compound; symmetry; case; expt.; method; remark; result
TiAg; Pm-3m; -; -; r²SCAN; -; "D(E) averaged from about 0.2 eV below to about 0.2 eV above E_F 0.760 states/eV per atom; ⟨v_F⟩ 3.760 10⁵ m/s; spin polarization around the Fermi energy 10.34 %; maximum site-projected spin moment 0.922 Bohr magnetons"
B₆P₅As; Cm; +1.12% shear strain between [001] and [010]; -; M08-HX; -; calculated minimum direct band gap 4.251 eV
CaCuAs; I4₁md; -; -; PET-MAD-S 1.6 (machine-learned potential); -; bulk elastic modulus 63 GPa
Fe2NiZnN; P4/mmm; -; -; SOGGA; -; average volume per atom 10.3 A^3/atom
Hf₂FeCo₂; Immm; -; -; PBEsol; -; formation energy -0.34 eV/atom
NiAs-type chromium(II) sulfide; P6₃/mmc; on the lattice of NbS; unstrained CrS (C2/c): ordered moment = 3.4 μB (for Cr, 77 K); LDA+SOC; -; "D(E) averaged from about 0.2 eV below to about 0.2 eV above E_F 1.238 states/eV per atom; maximum site-projected spin moment 2.566 Bohr magnetons; maximum absolute site-resolved orbital moment m_orb 0.021 Bohr magnetons"
15R-SiC; R3m; +0.8% uniaxial strain along [1-100]; unstrained SiC (15R, R3m): band gap = 2.9 eV (indirect); HSE06; -; calculated band-gap energy 2.82 eV
Y₂NiPdSn; Imm2; -; -; PET-OMat-S (machine-learned potential); -; average volume per atom 21.2 A^3/atom
YTaN2O; Ima2; -; -; MACE-MPA-0 (machine-learned potential); -; average volume per atom 12.7 A^3/atom
RbAlS2; Ama2; -; -; r²SCAN; -; average volume per atom 31.7 A^3/atom
Ti₂ZrPd₄Ge₂Si₂; Immm; -; -; PET-OMat-S (machine-learned potential); -; formation energy -0.75 eV/atom
Rb2VSeCl5; I4mm; -; -; HSE06; -; "strong-absorption onset (α = 10 μm⁻¹) 2.506 eV; reflectivity R(λ = 589 nm) 16.62 %; refractive index n (λ = 589 nm) 2.377; optical constant k at λ = 589 nm 0.009; refractive index n (λ = 193 nm) 1.894; optical constant k at λ = 193 nm 0.230"
carbon ditelluride; P4₂/mnm; -; -; r2SCAN+D3(BJ); -; "ρ_calc 4.069 g/cm³; mean nearest-neighbour distance 1.900 Å; cell parameter a 5.980 Å; c 6.099 Å; average first-shell bond length around the Te site 1.900 Å"
Ni₂In₃; P3̄m1; -; formation enthalpy = -103.6 kJ/mol (298.15 K, experimental value quoted from Schmid); PBEsol; -; formation energy -0.21 eV/atom
ordered CdS₀.₈Se₀.₂; I4/m; +1% uniaxial strain along [001]; -; HSE06; -; "calculated minimum direct band gap 1.292 eV; median optical transition energy 5.345 eV"
TaNbI₆Br₂; C2; +0.75% uniaxial strain along [010]; -; SG4; -; electron band mass 1.64 m₀
In2Si2O7; Fd-3m; +1.8% shear strain between [001] and [110]; -; HSE06; -; "calculated minimum direct band gap 4.308 eV; strain energy per atom 0.843 meV/atom; shear stress 1.561 GPa"
Hf₃Co₂Ni₃; P6̄2m; -; -; r²SCAN; -; formation energy -0.32 eV/atom
Sc2NbVO8; I-4m2; on the lattice of Y2NbVO8; -; PBEsol; -; calculated band-gap energy 2.85 eV
Ga₃Al₅P₇As; R3m; +0.75% biaxial strain in the (0001) plane; -; HSE06; -; out-of-plane strain normal to (0001) -0.321 %
Nb4Ga3; P6/mmm; +1% uniaxial strain along [1-100]; -; PET-OMAD-S (machine-learned potential); -; average volume per atom 16.2 A^3/atom
Mo₂WCo₅Ni₄; Pmm2; at 4 GPa; -; r²SCAN; -; "cell parameter a 3.521 Å; b-axis lattice constant 3.627 Å; c 10.59 Å; ρ_calc 11.12 g/cm³; mean nearest-neighbour distance 2.477 Å; shortest bond length from Ni to its first coordination sphere 2.477 Å"
InAl₅As₃Sb₃; P3m1; -; -; r²SCAN; -; "single-crystal elastic constant C13 31.68 GPa; single-crystal elastic constant C33 124.0 GPa; single-crystal elastic constant C44 30.94 GPa; polycrystalline Poisson's ratio ν (Hill average) 0.260; hardness (Vickers, empirical estimate) 5.277 GPa; speed of sound (longitudinal, polycrystalline) 5.013 km/s"
HfTe; P4/nmm; -; -; HSE06+D3(BJ); doubtful: it relaxed to a cell whose proportions differ from the given one's by over 8%; average volume per atom 22.1 A^3/atom
NiAgPd₃Al; P6̄m2; -; -; PBEsol; -; "ρ_calc 9.963 g/cm³; mean nearest-neighbour distance 2.526 Å; cell parameter a 4.342 Å; c 5.234 Å; average Ag-site bond length (11 nearest neighbors) 2.709 Å"
YFeCd5; P4/mmm; +1.6% biaxial strain in the (110) plane; -; HSE06; not the ground state; calculated band-gap energy 0.00 eV
Ti₄CdC₃; P6₃/mmc; -; -; PET-OMAD-S (machine-learned potential); -; average volume per atom 12.3 A^3/atom
NbW₃SSe₇; P3m1; -; -; r2SCAN+D3(BJ); -; average volume per atom 20.5 A^3/atom
GdSH; P6̄m2; -; -; PBEsol; -; "harmonic mean of the directional hole effective masses 0.153 m₀; maximum site-projected spin moment 6.802 Bohr magnetons"
Cu2Al5; I4/mmm; -; -; v2-sregTM; -; D(E) averaged from about 0.2 eV below to about 0.2 eV above E_F 0.368 states/eV per atom
La₄RuNi₃; Pmm2; -; -; PBEsol; -; "ρ_calc 7.956 g/cm³; mean nearest-neighbour distance 2.792 Å; cell parameter a 3.855 Å; b-axis lattice constant 4.183 Å; c 10.78 Å; average Ni-site bond length (9 nearest neighbors) 2.898 Å"
Y4AsP2Sb; Imma; Imma order with 62% unlike pairs; -; r²SCAN; -; E − E(Cmmm ordering) 19.20 meV/atom